DFT results

NbAs (niobium monoarsenide) [I41md, No. 109] | PET-OMAD-S+D3(BJ) (machine-learned potential) | lowest Γ-point phonon frequency excluding acoustic modes (imaginary reported as negative) 146.4 cm-1
ordered Hg0.5Zn0.5Se [P3m1, No. 156] | Stillinger-Weber (force field) | atomic volume 25.3 Å³ per atom
ZrSiO4 (zirconium(IV) silicate) [Cmmm, No. 65], external pressure of 6 GPa | DFT-r2SCAN | calculated energy gap 1.96 eV; vs measured: ZrSiO4 (body-centred tetragonal, I41/amd) at ambient pressure: band gap 6.5 eV (approximate)
Al6Ni [R-3m, No. 166], (0001) plane strained biaxially by -3.6% | DFT-PBEsol | atomic volume 14.4 Å³ per atom
Co4MnNi3 [P-4m2, No. 115] | revTPSS (remark: doubtful: it includes the strain energy of another functional's geometry) | heat of formation 0.01 eV atom⁻¹
ordered MgCl0.5Br1.5, free-standing 2D crystal | DFT-PBE | VBM depth below vacuum 7.40 eV
CrOBr (chromium oxide bromide), free-standing 2D crystal, in the CrOCl lattice | DFT-PBEsol (remark: without LO-TO splitting) | highest phonon wavenumber at q = 0 (without LO–TO splitting) 607 cm-1
rhombohedral LaGaO3 [R-3c], +1.5% biaxial strain in the (0001) plane | DFT-PBEsol | lattice strain perpendicular to the (0001) planes -0.991 %
RuSi2 [Fm-3m] | DFT (LDA) | D(E_F) 0.914 states/eV per atom
Co2La3 [R-3, No. 148], in the La3Ir2 lattice | SCAN | N(E) within ~0.4 eV of E_F 0.974 states/eV per atom
Al9Mn8Nb13 [R3m, No. 160] | DFT-PBE | lattice parameter a 8.658 Å | c-axis lattice parameter 21.33 Å
TiW3 [Cmmm, No. 65] | WC | calculated energy gap 0.00 eV
Sb2SnTe4, free-standing 2D crystal | HSE03 | electron affinity (EA) 4.18 eV
rutile titanium(IV) oxide, -3% (001) biaxial strain, out-of-plane dimension fixed | DFT-PBEsol (remark: without LO-TO splitting) | highest phonon wavenumber at q = 0 (without LO–TO splitting) 874 cm-1; vs measured: unstrained TiO2 (P42/mnm): highest zone-centre phonon 828 cm⁻¹ (300 K, polarised Raman)
AlLa2LuO6 [C2/m, No. 12] | MACE-MPA-0+D3(BJ) (machine-learned potential) | atomic volume 12.6 Å³ per atom
SeTeW [P-6m2, No. 187], (0001) plane strained biaxially by +2% | PBE+D3(BJ) | lattice parameter a 3.453 Å | c-axis lattice parameter 13.17 Å | ρ_calc 9.534 g/cm^3 | mean NN distance 2.645 Å | shortest W–neighbor distance in the first coordination shell 2.573 Å | longest W bond length in the first coordination shell 2.717 Å
GeSe (germanium(II) selenide), free-standing 2D crystal | DFT-PBEsol (remark: without LO-TO splitting) | highest phonon wavenumber at q = 0 (without LO–TO splitting) 239 cm-1
CMo2Si [R-3m, No. 166] | r2SCAN+rVV10 | N(E) within ~0.2 eV of E_F 0.694 states/eV per atom | mean Fermi velocity ⟨v_F⟩ 4.212 10⁵ m/s
ordered In0.75Al0.25P [R3m, No. 160] | SCAN (remark: doubtful: it includes the strain energy of another functional's geometry) | heat of formation -0.41 eV atom⁻¹
ordered Mg0.5Zn0.5O [R3m, No. 160], external pressure of 2 GPa | HSE06@PBE | calculated direct gap E_g,dir 3.505 eV; vs measured: Mg0.5Zn0.5O (alloy, P63mc): band gap 4.5 eV (film)
monoclinic hafnium(IV) oxide [P21/c, No. 14], (001) plane strained biaxially by +2.4% | DFT-r2SCAN | longest Hf bond length in the first coordination shell 2.273 Å | lattice strain perpendicular to the (001) planes -2.033 %
Au2Be [I4/mmm, No. 139] | CHGNet 0.3.0 (machine-learned potential) (remark: doubtful: it relaxed to a cell whose proportions differ from the given one's by over 8%) | lowest Γ-point phonon frequency excluding acoustic modes (imaginary reported as negative) 40.16 cm-1
MgO3Zn2 [P3m1, No. 156], (0001) plane strained biaxially by +3% | GLLB-SC | calculated direct gap E_g,dir 3.054 eV; vs measured: MgO3Zn2 (alloy, P63mc): band gap 3.99 eV (film, optical transmission)
SeTe7V2W2 [P3m1, No. 156] | DFT-PBEsol | magnetic moment per atom 0.14 μB/atom
ordered Si0.5Ge0.375Sn0.125 [Pm, No. 6], (001) plane strained biaxially by +2% | GFN1-xTB (tight binding) | atomic volume 24.5 Å³ per atom
C2N3Nb3Ta2 [Amm2, No. 38] | PET-MAD-S 1.6 (machine-learned potential) | B_0 259 GPa
L12 Fe3Ni [Pm-3m] | DFT (LDA) | magnetic moment per atom 1.32 μB/atom
Ga2O7Si2 [Fd-3m, No. 227], external pressure of 6 GPa | rSCAN | average electron effective mass 0.32 m₀
AsBGaSb [P3m1, No. 156] | DFT (LDA) | heat of formation 0.24 eV atom⁻¹
Ba2TiSnO6 [P4/mmm], -1% biaxial strain in the (001) plane | DFT-r2SCAN | strain energy 3.192 meV/atom | mean in-plane normal stress in the tension-positive convention -3.519 GPa
BaO6SrZr2 [Amm2, No. 38] | DFT-r2SCAN (remark: doubtful) | orientationally averaged effective hole mass (harmonic average) 1.347 m₀
Si4TiV2W [Pmm2, No. 25], (100) plane strained biaxially by -2.25% | DFT-PBEsol | N(E) within ~0.2 eV of E_F 0.492 states/eV per atom | strain energy 9.318 meV/atom | mean in-plane normal stress in the tension-positive convention -4.545 GPa